Computed values

According to AM05, Ti$_{5}$SiN$_{8}$ (I$\bar{4}$) has an electron effective mass of 1.27 m_e.
According to PBEsol+D3(BJ), InAlPAs (Pmm2) (+2% strain along [100], no Poisson relaxation) has a computed smallest direct gap of 1.020 eV.
According to r2SCANh, Sn$_{2}$CO$_{2}$ (I$\bar{4}$m2) has a computed band gap of 1.2 eV.
At the DFT-LDA level, iron(II) selenide (FeSe) (P6$_{3}$/mmc) (spin-polarized, FM) shows a density of states within about 0.4 eV of the Fermi level of 1.121 states/eV per atom, a spin polarisation near the Fermi level of -26.57 % and a largest spin moment on one atom of 1.485 μB.
According to DFT-LDA, Ti$_{6}$InPb (P$\bar{6}$m2) (-1% isotropic strain within the (11$\bar{2}$0) plane) has a volume of 17 Å³/atom.
At the PET-OMat-S (machine-learned potential) level, TaNbRu$_{2}$ (P4/mmm) shows a lowest optical phonon at the zone centre (negative if imaginary) of 106.8 cm⁻¹.
According to PET-OMat-S (machine-learned potential), dihafnium sulfide (Hf$_{2}$S) (P6$_{3}$/mmc) has a volume of 19 Å³/atom.
At the DFT (PBEsol) level, CuAlC$_{2}$O$_{6}$ (R$\bar{3}$) shows a lattice constant a of 4.574 Å, a lattice constant c of 14.90 Å, a density of 3.886 g/cm³ and a mean distance to the nearest neighbour of 1.447 Å.
According to HSE06@PBE, Zn$_{2}$SSe (P3m1) (-3% isotropic strain within the (0001) plane) has a computed smallest direct gap of 2.498 eV.
At the GW (G₀W₀@PBE) level, B1 lead(II) sulfide (+1.5% isotropic strain within the (001) plane) shows a computed band gap of 0.9 eV. Experimentally, unstrained PbS (NaCl type, Fm-3m) has a band gap of 0.42 eV.
At the DFT-LDA level, MgPb (P4/mmm) shows a volume of 25 Å³/atom.
At the vdW-DF-C09 level, Ti$_{3}$NbN$_{4}$ (Pm$\bar{3}$m) shows a density of states within about 0.2 eV of the Fermi level of 0.422 states/eV per atom, a shear modulus (Hill average) of 200.7 GPa, a Young's modulus (Hill average) of 494.7 GPa, an elastic constant C11 of 712.4 GPa, an elastic constant C12 of 106.1 GPa and an elastic constant C44 of 151.4 GPa.
According to PET-OMat-S (machine-learned potential), GeSi$_{2}$O$_{6}$ (C2) (+1% isotropic strain within the (001) plane) has an energy relative to the unstrained cell of 0.766 meV/atom and a mean in-plane stress, positive in tension of 0.850 GPa.
According to PBE+D3(BJ), LiInPCl (R3m) (external pressure of 4 GPa) has a lattice constant a of 3.883 Å, a lattice constant c of 17.69 Å, a density of 4.059 g/cm³, a mean distance to the nearest neighbour of 2.487 Å, a shortest distance from Cl to its first shell of neighbours of 2.507 Å and a longest distance from Cl to its first shell of neighbours of 2.507 Å.
At the PET-MAD-S 1.6 (machine-learned potential) level, rhombohedral lithium niobate (R3c) (uniaxial strain ∥ [1$\bar{1}$00]: +0.5%) shows a volume of 11 Å³/atom. Experiment gives unstrained LiNbO3 (R3c) a volume of 10.55 Å³/atom (diffraction).
At the DFT (PBEsol) level, Sn (Imma) (-3% biaxial strain in the (001) plane) (remark: doubtful) shows an energy relative to the unstrained cell of 22.65 meV/atom.